DFT results

## CdGaAlTe4 [I-4]
r2SCAN+rVV10 results
volume: 31.9 Å³/atom

## Li6TlSbO6 [R-3m]
DFT (r2SCAN) results
volume: 10.2 Å³/atom

## Na2(NO2)(NO3) [C2]
DFT (r2SCAN) results
volume: 12.4 Å³/atom

## BaInSiH [P3m1]
r2SCAN+rVV10 results
volume: 23.0 Å³/atom

## tetragonal CaNd4S5F4 [P4/nmm, tetragonal]
DFT (r2SCAN) results
volume: 18.8 Å³/atom

## beta-trilead bis(orthophosphate)
r2SCAN+rVV10 results
volume: 13.3 Å³/atom
experimental value: Pb3(PO4)2 (C2/c): volume 13.90 Å³/atom (298 K, diffraction)

## SbOCl [P4/nmm]
r2SCAN+rVV10 results
volume: 17.7 Å³/atom
experimental value: SbOCl (P21/c): volume 22.66 Å³/atom (diffraction)

## triclinic CsInZr2O6 [P-1, triclinic]
DFT (r2SCAN) results
volume: 17.4 Å³/atom

## orthorhombic Sm2Al6H [Amm2, orthorhombic]
DFT (r2SCAN) results
volume: 18.2 Å³/atom

## rhombohedral UOF4 (uranium tetrafluoride oxide) [R3m, rhombohedral]
r2SCAN+rVV10 results
volume: 15.6 Å³/atom
experimental value: volume 15.56 Å³/atom (diffraction)

## tetragonal NiRhIr2 [P4mm, tetragonal]
DFT (r2SCAN) results
volume: 13.2 Å³/atom

## cubic K2PbCl6 (potassium hexachloroplumbate(IV)) [Fm-3m, cubic]
r2SCAN+rVV10 results
volume: 27.9 Å³/atom

## CrB-type ThRh
DFT (PBE) results
volume: 23.4 Å³/atom

## tetragonal Rb3PdF5 [P4/mbm, tetragonal]
DFT (r2SCAN) results
volume: 19.6 Å³/atom

## cubic Rb2SnCl6 (rubidium hexachlorostannate(IV)) [Fm-3m, cubic]
r2SCAN+rVV10 results
volume: 27.9 Å³/atom
experimental value: volume 28.94 Å³/atom (diffraction)

## rhombohedral Al2SeS2 [R-3m, rhombohedral]
r2SCAN+rVV10 results
volume: 19.4 Å³/atom

## tetragonal BaIr2B2 [I4/mmm, tetragonal]
r2SCAN+rVV10 results
volume: 17.5 Å³/atom

## rhombohedral Ba3Gd4O9 [R3, rhombohedral]
DFT (r2SCAN) results
volume: 17.7 Å³/atom

## Na4BaO3 [R-3]
DFT (r2SCAN) results
volume: 15.9 Å³/atom

## PdTlPb [Fmmm]
DFT (r2SCAN) results
volume: 23.1 Å³/atom

## orthorhombic Ba(BrO3)Br [Cmc21, orthorhombic]
DFT (r2SCAN) results
volume: 23.3 Å³/atom

## triclinic UWO6 [P-1, triclinic]
r2SCAN+rVV10 results
volume: 14.4 Å³/atom

## orthorhombic ScTe5 [Fmm2, orthorhombic]
r2SCAN+rVV10 results
volume: 34.7 Å³/atom

## hexagonal Pt2SnBi [P-6m2, hexagonal]
DFT (PBEsol) results
volume: 21.3 Å³/atom

## orthorhombic SrCa2Sb2 [Pnma, orthorhombic]
DFT (r2SCAN) results
volume: 34.5 Å³/atom

## Pb2SiO5 [C2/c]
r2SCAN+rVV10 results
volume: 13.8 Å³/atom

## hexagonal tantalum diboride
DFT (r2SCAN) results
volume: 9.1 Å³/atom
experimental value: volume 8.93 Å³/atom (diffraction)

## tetragonal LaCu2Ge2 [I4/mmm, tetragonal]
r2SCAN+rVV10 results
volume: 17.9 Å³/atom

## AcCuSe2 [P21/c]
DFT (r2SCAN) results
volume: 25.1 Å³/atom

## monoclinic Y3Zr7Si6 [Pm, monoclinic]
DFT (r2SCAN) results
volume: 20.7 Å³/atom

## Li2CdCl4 [Pbam]
r2SCAN+rVV10 results
volume: 20.2 Å³/atom

## hexagonal SnP2O7 (stannic pyrophosphate) [P63/m, hexagonal]
DFT (r2SCAN) results
volume: 13.8 Å³/atom
experimental value: SnP2O7 (Pa-3): volume 14.04 Å³/atom (diffraction)